- monoclinic Mg(HSO4)2·H2O [P21/c, no. 14]: r2SCAN+rVV10 Bader volume averaged over Mg sites 4.6 Å3, Bader volume averaged over H sites 1.7 Å3, Bader volume averaged over S sites 3.5 Å3, Bader volume averaged over O sites 15.3 Å3
- monoclinic BiGdCaRaO6 [C2/c, no. 15]: r2SCAN V/N 15.6 Å³/atom
- monoclinic Sn3SbSe6 [P21/m, no. 11]: r2SCAN+rVV10 average net Bader charge per Sn atom 1.11 e, average net Bader charge per Sb atom 1.03 e, average net Bader charge per Se atom -0.73 e
- monoclinic NbCoTe2 [P21/c, no. 14]: r2SCAN+rVV10 Co-site μ_spin magnitude (incl. SOC) 1.22 μ_B
- hexagonal InHf2B [P63/mmc, no. 194]: r2SCAN optical reflectivity R at 450 nm 39 %, optical reflectivity R at 550 nm 44 %, optical reflectivity R at 633 nm 44 %, optical reflectivity R at 650 nm 45 %
- orthorhombic MnCeRbO4 [Imma, no. 74]: r2SCAN+U me*[010] 5.1 m_e, conduction-band effective mass along c 6.5 m_e, effective mass of electrons along the crystallographic a axis 16 m_e
- tetragonal GaLaSr2O [P4/mmm, no. 123]: r2SCAN+rVV10 −ε1/ε2 at 633 nm 0.01, solar absorptance of an opaque sample 53 %, T_vis of a 10 nm film 34 %, width of the photon-energy range with hyperbolic dispersion 0.00 eV, average interband ε₂ between 800 and 2500 nm 20
- protoenstatite (magnesium metasilicate): r2SCAN convex hull distance ΔE_hull 6 meV per atom, cohesive energy per atom 6.04 eV/atom, density ρ 3.10 g/cm3 [experimental value: density = 3.1 g/cm³ (protoenstatite, theoretical density)]
- monoclinic OsScCa2O6 [P21/c, no. 14]: HSE06 calculated E_gap 2.11 eV
- tetragonal Cu2Te2O5Br2 [P-4, no. 81]: HSE06 maximum absolute site-projected moment within Cu spheres 0.71 μ_B [experimental value: ordered moment = 0.395 μB (single crystal, for Cu, 2 K, single-crystal neutron diffraction)]
- cubic AlGaCu [F-43m, no. 216]: r2SCAN ħω_p 8.48 eV, r.m.s. Fermi speed 13.0 ×10⁵ m/s, resistivity–mean free path product (ρλ) 9.10 ×10⁻¹⁶ Ω m²
- tetragonal SrGe3 [I4/mmm, no. 139]: r2SCAN (remark: metallic, and in good metals electrons carry most of the heat) ratio of bulk to shear moduli (K/G) 1.46, longitudinal sound velocity vL 4.15 km/s, speed of sound (transverse waves) 2.48 km/s, average speed of sound 2.75 km/s, characteristic Debye temperature Θ 289 K, minimum lattice thermal conductivity 0.63 W/m·K [experimental value: Debye temperature = 287 K (polycrystal, calorimetric, normal-state heat capacity)]